Calculated properties

SeTe₂ (P6₃mc), 1.5 GPa by HSE06+D3(BJ) → calculated smallest direct gap 0.656 eV
CaGeO₈P₂ (C2/m), constrained to the SrGeP₂O₈ lattice by B1WC → calculated smallest direct gap 6.032 eV
HfZrO4 (Pmmn), +2.25% shear strain between [010] and [100] by HSEsol → calculated smallest direct gap 5.765 eV
BO₄V (I4₁/amd), constrained to the BTaO₄ lattice by HSE → calculated smallest direct gap 2.029 eV
CaY₂SnO₆ (calcium yttrium tin oxide) (R3), +4.5% (101̄0) biaxial strain by HSE → calculated smallest direct gap 5.012 eV, strain-induced change in total energy 36.40 meV atom⁻¹, average in-plane stress (σxx + σyy)/2 (tensile > 0) 9.024 GPa
MgZn3Se2Te2 (P3m1), at 2 GPa by HSE → calculated smallest direct gap 1.781 eV
Ba₂GeMg₂Si (Pmc2₁) by HSE → calculated smallest direct gap 0.399 eV, directionally averaged hole effective mass (harmonic mean) 0.200 mₑ
ordered In₀.₂₅Al₀.₇₅P (I4̄2m) by LDA → calculated smallest direct gap 1.656 eV
Cs₂ZnO₂ (cesium zinc oxide) (Ibam) by DD-RSH-CAM → calculated smallest direct gap 5.058 eV
Cu₂GaAlTe₄ (copper gallium aluminum telluride) (I4̄) by mBEEF → calculated smallest direct gap 1.024 eV; vs lab value: Cu2GaAlTe4 (alloy, I-42d): band gap = 1.65 eV (film, optical absorption)
NaSbSe₂ (R3̄m), -1.5% (112̄0) biaxial strain by r²SCAN → calculated smallest direct gap 1.106 eV; vs lab value: unstrained NaSbSe2 (Fm-3m): band gap = 1.3 eV (298 K, approximate)
InAl3As4 (I-42m) by PBEsol+D3 → calculated smallest direct gap 1.450 eV
Al₂BGaN₄ (I4̄) by HSE → calculated smallest direct gap 4.319 eV
Al₃As₅BGa (R3m) by HSE → calculated smallest direct gap 0.967 eV
Br₃Fr₂I₂Na₃ (C2/m) by GGA-PBEsol → calculated smallest direct gap 3.501 eV
Ba₂HfSe₄ (barium hafnium selenide) (I4/mmm) by mBEEF → calculated smallest direct gap 1.102 eV
Ag₂F₂Pb₂SeTe (P4mm) by HSE → calculated smallest direct gap 2.062 eV
Pb2CdSnSe4 (R3m), +1.6% uniaxial strain along [0001] by HSE → calculated smallest direct gap 0.771 eV, strain-induced change in total energy 0.958 meV atom⁻¹, σ_uniaxial (tensile > 0) 0.692 GPa
Cd₂MgZn₃O₆ (cadmium magnesium zinc oxide) (P1) by GGA-PBEsol → calculated smallest direct gap 0.457 eV
ordered PbS₀.₈Te₀.₂ (R3̄m), -2% (112̄0) biaxial strain by GGA-PBEsol (remark: doubtful: the gap is so narrow that the bands may be crossed or inverted) → calculated smallest direct gap 0.155 eV
Ba₃SrTa₂O₉ (barium strontium tantalum oxide) (P3̄m1) by HSE12s → calculated smallest direct gap 5.303 eV
Ge₂InO₇Sc (C2) by GW (G0W0@r2SCAN) → calculated smallest direct gap 5.210 eV
half-Heusler AlLiSi by HSE → calculated smallest direct gap 2.306 eV
InGaN2 (R3m), +2% biaxial strain in the (0001) plane, other dimensions held by r2SCAN0 → calculated smallest direct gap 2.017 eV; vs lab value: In0.5Ga0.5N (alloy, wurtzite, P63mc): band gap = 1.75 eV (film, 295 K, optical absorption)